ZrSn₃S₇Te in P3m1 by rev-vdW-DF2 -> V/N 24.0 Å^3/atom
platinum copper telluride PtCu₂Te₆ in P3̄1m by r²SCAN -> V/N 24.3 Å^3/atom
1T-platinum ditelluride, biaxial ε∥ = +2%, (0001) plane by LDA -> V/N 24.3 Å^3/atom; vs measured: unstrained PtTe2 (P-3m1): volume = 24.43 Å³/atom (diffraction)
Mg5Ru4In in P4/mmm by HSEsol+SOC -> V/N 15.8 Å^3/atom
MgO in Pm-3m, at 12 GPa by TPSS -> V/N 8.6 Å^3/atom; vs measured: MgO (Fm-3m) at ambient pressure: volume = 9.31 Å³/atom (296 K, diffraction)
C₂N₂Se in Cmce, under 2 GPa by rVV10 -> V/N 17.9 Å^3/atom; vs measured: C2N2Se (Pbca) at ambient pressure: volume = 18.94 Å³/atom (200 K, diffraction)
Rb₂PbSe₂O₈ in R3̄m by PBEsol -> V/N 16.2 Å^3/atom
CuZr2Sb3 in P-4m2, +1% biaxial strain in the (001) plane by PBEsol -> V/N 21.7 Å^3/atom; vs measured: unstrained CuZr2Sb3 (P-4m2): volume = 22.51 Å³/atom (diffraction)